Computed values

Q: What does PBE give for ordered Mg0.6Zn0.4O [Immm]?
A: The Hill-averaged shear modulus G_H is 85.55 GPa and the Young's modulus E in the Hill approximation is 216.8 GPa.

Q: What does Stillinger-Weber (force field) give for ordered Cd0.75Zn0.25Te [P3m1]?
A: The Hill-averaged shear modulus G_H is 20.02 GPa, the Young's modulus E in the Hill approximation is 52.41 GPa, the elastic stiffness constant C11 is 77.23 GPa, the elastic stiffness constant C12 is 33.90 GPa, the elastic stiffness constant C13 is 29.00 GPa and the elastic stiffness constant C33 is 73.57 GPa.

Q: What does SevenNet-0 (machine-learned potential) give for Ga3AlSbAs3 [Pm]?
A: The Hill-averaged shear modulus G_H is 22.83 GPa, the Young's modulus E in the Hill approximation is 59.90 GPa, the isotropic Poisson ratio (VRH) is 0.312, the Vickers hardness predicted by an empirical model is 3.448 GPa, the longitudinal sound velocity v_l (polycrystalline) is 4.164 km s⁻¹ and the polycrystalline transverse sound velocity is 2.178 km s⁻¹.

Q: What does PET-OMAD-S (machine-learned potential) give for Sn3PtS8 [R-3m]?
A: The Hill-averaged shear modulus G_H is 23.62 GPa, the Young's modulus E in the Hill approximation is 59.35 GPa, the elastic stiffness constant C11 is 71.64 GPa, the elastic stiffness constant C12 is 23.27 GPa, the elastic stiffness constant C13 is 22.56 GPa and the elastic stiffness constant C33 is 86.82 GPa.

Task: estimate the BLYP result for 2H-GaAs.
Answer: Hill-averaged shear modulus G_H 36.33 GPa, Young's modulus E in the Hill approximation 87.99 GPa and ΔE relative to the ZB phase 13.63 meV per atom
Measurements on GaAs (phase not stated) find a shear modulus of 46.6 GPa (isotropic average). Measurements on GaAs (zincblende, F-43m) find a Young's modulus of 120.4 GPa (isotropic polycrystal average).

Q: What does PET-OMat-S (machine-learned potential) give for CaMgAsBr [Pmm2]?
A: The Hill-averaged shear modulus G_H is 6.57 GPa, the Young's modulus E in the Hill approximation is 18.01 GPa, the isotropic Poisson ratio (VRH) is 0.371, the longitudinal sound velocity v_l (polycrystalline) is 3.428 km s⁻¹, the polycrystalline transverse sound velocity is 1.552 km s⁻¹ and the Debye temperature from elastic wave velocities is 161.8 K.

Q: What does PBE give for Ba2PbTiO6 [Fm-3m]?
A: The Hill-averaged shear modulus G_H is 77.59 GPa, the Young's modulus E in the Hill approximation is 194.3 GPa, the elastic stiffness constant C11 is 234.6 GPa, the elastic stiffness constant C12 is 78.57 GPa and the elastic stiffness constant C44 is 77.31 GPa.

Task: estimate the PET-OMat-S (machine-learned potential) result for Ga6AlP3As4 [R3m].
Answer: Hill-averaged shear modulus G_H 42.00 GPa, Young's modulus E in the Hill approximation 104.1 GPa, elastic stiffness constant C11 128.5 GPa, elastic stiffness constant C12 38.48 GPa, elastic stiffness constant C13 30.95 GPa and elastic stiffness constant C33 140.6 GPa

Task: estimate the PET-OMAD-S (machine-learned potential) result for GaNbC2 [P63mc].
Answer: Hill-averaged shear modulus G_H 57.26 GPa, Young's modulus E in the Hill approximation 153.5 GPa, elastic stiffness constant C11 266.0 GPa, elastic stiffness constant C12 143.2 GPa, elastic stiffness constant C13 95.22 GPa and elastic stiffness constant C33 248.2 GPa

Q: What does GFN1-xTB (tight binding) give for B20 CoSi [P213]?
A: The Hill-averaged shear modulus G_H is 73.74 GPa, the Young's modulus E in the Hill approximation is 196.3 GPa, the elastic stiffness constant C11 is 315.0 GPa, the elastic stiffness constant C12 is 133.2 GPa, the elastic stiffness constant C44 is 64.09 GPa and the isotropic Poisson ratio (VRH) is 0.331.
Experimentally, CoSi (P213) has a C11 of 345.3 GPa (single crystal, 300 K), a C12 of 133.2 GPa (single crystal, 6.5 K, sound velocities) and a C44 of 118.5 GPa (single crystal, 6.5 K, sound velocities).

Q: What does PET-MAD-S 1.6+D3(BJ) (machine-learned potential) give for In3Al4P5As2 [Cm]?
A: The Hill-averaged shear modulus G_H is 37.78 GPa, the Young's modulus E in the Hill approximation is 96.38 GPa, the isotropic Poisson ratio (VRH) is 0.276, the Vickers hardness predicted by an empirical model is 5.704 GPa, the longitudinal sound velocity v_l (polycrystalline) is 5.580 km s⁻¹ and the polycrystalline transverse sound velocity is 3.105 km s⁻¹.

Q: What does PET-OMAD-S (machine-learned potential) give for W?
A: The Hill-averaged shear modulus G_H is 118.9 GPa, the Young's modulus E in the Hill approximation is 314.4 GPa, the elastic stiffness constant C11 is 439.1 GPa, the elastic stiffness constant C12 is 222.5 GPa and the elastic stiffness constant C44 is 126.6 GPa.
When W (Im-3m) is measured, the shear modulus is 160 GPa (isotropic-solid value), the Young's modulus is 400 GPa (wire), the C11 is 523.3 GPa (single crystal, 298 K), the C12 is 206 GPa (single crystal) and the C44 is 160.6 GPa (bcc, 298 K).